TiRuNiAl (space group P4mm) by RPBE → calculated VBM–CBM gap 0.0 eV
GeSiCSn (space group P3m1) by r²SCAN → N(E) within ~0.2 eV of E_F 0.045 states/eV per atom
Cd2ZnTe3 (space group Cmc21), ε_biax = -1% in the (010) plane by PBE0@PBE → calculated VBM–CBM gap 2.4 eV
NaPb3 (space group P4/mmm), ε_biax = -1.5% in the (110) plane by WC (remark: doubtful) → N(E) within ~0.2 eV of E_F 0.523 states/eV per atom, Fermi velocity averaged over the Fermi surface 5.331 10⁵ m/s
niobium phosphide (space group I41md) by GGA-PBEsol → lattice constant a 3.318 Å, lattice constant c 11.29 Å, density ρ 6.620 g/cc, ⟨d_NN⟩ 2.517 Å, shortest Nb–X distance (X any atom) 2.517 Å [observed: a = 3.334, c = 11.378 Å (β, NbAs type), density = 6.48 g/cm³ (β)]
PdNiGeSi (space group Pmn21), strained +0.75% in shear between [100] and [010] by GGA-PBE → calculated VBM–CBM gap 0.0 eV
AgCuO (space group Cmme) by LDA (remark: doubtful: it includes the strain energy of another functional's geometry) → E_form -0.3 eV per atom
SnGe2SiS5 (space group Cm) by GGA-PBE → volume 22 Å³ per atom
In2Ga3AuSb6 (space group P3m1) by PBE+D3(BJ) (remark: doubtful: it includes the strain energy of another functional's geometry) → E_form 0.0 eV per atom
W4S5Se3 (space group P1) by PBE+D3(BJ) → volume 18 Å³ per atom
CdZnTe2 (space group R3m), strained +3.6% in shear between [1-100] and [0001] by mBJ → calculated VBM–CBM gap 1.9 eV
FePtNi6 (space group P4/mmm), uniaxially strained by +1% along [110] by GGA-PBE → N(E) within ~0.2 eV of E_F 1.255 states/eV per atom, spin polarization around the Fermi energy -66.40 %, largest local spin magnetic moment μ_spin 2.875 μB, energy relative to the unstrained structure 0.892 meV per atom, σ_uniaxial (tensile > 0) 2.406 GPa
Nb4VC5 (space group R-3m), ε_biax = +2% in the (11-20) plane by RPBE → calculated VBM–CBM gap 0.0 eV
antimony(III,V) oxide (space group Fm-3m), keeping the BiO2 lattice by GGA-PBEsol → total DOS at the Fermi energy 0.584 states/eV per atom, Fermi velocity averaged over the Fermi surface 3.311 10⁵ m/s, Hill shear modulus 35.62 GPa, Young's modulus E in the Hill approximation 95.63 GPa, C11 233.8 GPa, C12 34.62 GPa
Ge6SeTe5 (space group Cm), ε_biax = +2% in the (001) plane by r²SCAN → calculated direct band gap 0.853 eV
NbSb2 (space group C2/m), +0.8% biaxial strain in the (010) plane by r²SCAN → energy relative to the unstrained structure 1.847 meV per atom, average in-plane stress (tensile positive) 1.701 GPa
B1 lead(II) selenide by GGA-PBE → volume 30 Å³ per atom [observed: volume = 28.71 Å³/atom (diffraction)]
otavite (CdCO3) (space group R-3c) by r²SCAN → volume 12 Å³ per atom [observed: volume = 11.39 Å³/atom (diffraction)]
tetragonal iron monotelluride (space group P4/nmm) by MACE-MPA-0 (machine-learned potential) (remark: doubtful: it includes the strain energy of another functional's geometry) → E_form -0.1 eV per atom
silver antimony sulfide (space group R3m) by PET-OMat-S (machine-learned potential) → bulk modulus B 54 GPa
Ta (space group Fm-3m) by optB88-vdW → N(E) within ~0.2 eV of E_F 1.252 states/eV per atom, Fermi velocity averaged over the Fermi surface 5.535 10⁵ m/s
Ta2NbC3 (space group C2/m), +1.6% uniaxial strain along [001] by GGA-PBE → volume 11 Å³ per atom
Li2TaSbO6 (space group R-3) by HSE06@PBE → calculated VBM–CBM gap 4.7 eV
Cd4SSe3 (space group Cm) by GGA-PBEsol → volume 27 Å³ per atom
Ge2OF5 (space group C2/m) by GGA-PBE → electron effective mass 0.57 m0
ZrTiH2 (space group Pmmm) by GGA-PBEsol → N(E) within ~0.2 eV of E_F 0.579 states/eV per atom, Fermi velocity averaged over the Fermi surface 2.908 10⁵ m/s
Pb2HfTiO6 (space group P4mm), +1.5% biaxial strain in the (100) plane by r²SCAN → calculated direct band gap 3.331 eV
PdRu3SiGe3 (space group Pm) by GGA-PBE (remark: doubtful: it includes the strain energy of another functional's geometry) → E_form -0.3 eV per atom
Cd3BeSe4 (space group Cmmm) by vdW-DF-cx (remark: doubtful: it includes the strain energy of another functional's geometry) → E_form -0.4 eV per atom
LiZn (space group P42/mmc) by GGA-PBEsol → E_form -0.1 eV per atom
HfTiSe4 (space group P-3m1) by PBE+D3(BJ) → density ρ 6.707 g/cc, ⟨d_NN⟩ 2.608 Å, lattice constant a 3.609 Å, lattice constant c 11.90 Å, average of the 3 shortest interatomic distances from the Se site 2.608 Å
CuNi3Ag2Sn2 (space group Pmm2) by SevenNet-l3i5 (machine-learned potential) (remark: without LO-TO splitting) → highest optical phonon frequency at Γ 216 cm-1